Simulation summary

## ordered In$_{0.25}$Al$_{0.75}$N (space group P3m1), at 6 GPa
PBE+D4 results
directional harmonic mean hole mass ⟨1/m$_h$*⟩⁻¹: 0.730 m0

## Pd$_2$ScSi$_2$Ta (space group R3m)
PET-OMat-S (machine-learned potential) results
bulk modulus K: 140 GPa

## ordered Mg$_{0.5}$Cd$_{0.25}$Zn$_{0.25}$O (space group P3m1), +1% biaxial strain in the (11-20) plane
DFT (PBEsol) results
calculated direct gap E$_g$,dir: 0.904 eV

## wurtzite GaP (space group P6$_3$mc)
GFN1-xTB (tight binding) results
arithmetic mean of the Voigt and Reuss shear moduli: 38.60 GPa
Young's modulus E in the Hill approximation: 97.64 GPa
elastic constant C$_{11}$: 125.1 GPa
elastic constant C$_{12}$: 47.27 GPa
elastic constant C$_{13}$: 32.74 GPa
elastic constant C$_{33}$: 146.7 GPa
experimental value: GaP (F-43m): shear modulus 55.3 GPa (isotropic average of measured elastic constants), Young's modulus 142 GPa

## ordered Al$_{0.5}$In$_{1.5}$O$_3$ (space group R3)
SevenNet-l3i5 (machine-learned potential) results
arithmetic mean of the Voigt and Reuss shear moduli: 71.55 GPa
Young's modulus E in the Hill approximation: 187.4 GPa
elastic constant C$_{11}$: 293.9 GPa
elastic constant C$_{12}$: 143.6 GPa
elastic constant C$_{13}$: 99.95 GPa
elastic constant C$_{33}$: 227.6 GPa

## NaNbO$_3$ (space group R3m), -0.75% biaxial strain in the (0001) plane
PW91 results
energy difference ΔE with respect to the unstrained lattice: 1.176 meV per atom
mean in-plane stress (negative in compression): -1.965 GPa

## anatase O$_2$Ti (space group I4$_1$/amd), at 2 GPa
DFT (PBEsol) results
volume change: -1.092 %

## AgCsO (space group I4/mmm), started as I4/mmm
DFT-LDA results
calculated electronic band gap: 1.42 eV

## TiIr3O8 (space group P2/m)
DFT-LDA results
atomic volume: 10.4 Å³/atom

## Cl$_2$CuN$_2$Rh$_2$ (space group R3m), +0.75% biaxial strain in the (11-20) plane
DFT (PBEsol) results
ε$_{zz}$ (z normal to the (11-20) plane): -0.719 %

## AsBiGaIn (space group Pmm2)
PET-MAD-S 1.6 (machine-learned potential) results
lowest zone-center optical phonon frequency (negative if imaginary): 49.83 1/cm

## MgPdZn (space group Imma)
DFT (PBEsol) results
theoretical density: 6.813 g/cc
mean nearest-neighbour distance: 2.654 Å
unit cell dimension a: 4.963 Å
unit-cell edge length b: 5.480 Å
c-axis length: 7.031 Å
mean distance between the palladium site and the 12 closest atoms: 2.789 Å

## cubic O$_2$Zr
r2SCAN meta-GGA results
bulk modulus K: 257 GPa
experimental value: O2Zr (cubic, Fm-3m): bulk modulus 239 GPa (film, nanostructure, nanocrystalline, 5-10 nm grains, stabilizer-free, derived from indentation, nanoindentation)

## O$_3$SiZn (space group C2/m), +3% uniaxial strain along [010]
DFT (PBE) results
atomic volume: 10.0 Å³/atom
experimental value: unstrained O3SiZn (C2/c): volume 11.05 Å³/atom (diffraction)

## O$_3$Te (space group R-3c), -4.5% biaxial strain in the (0001) plane
GW (G₀W₀@PBE) results
calculated electronic band gap: 2.79 eV
experimental value: unstrained O3Te (R-3c): optical gap 3.1 eV (at an unstated temperature, by diffuse reflectance)

## Al$_2$CuIrSc$_4$ (space group R-3m), -1% biaxial strain in the (0001) plane
DFT (PBEsol) results
calculated electronic band gap: 0.00 eV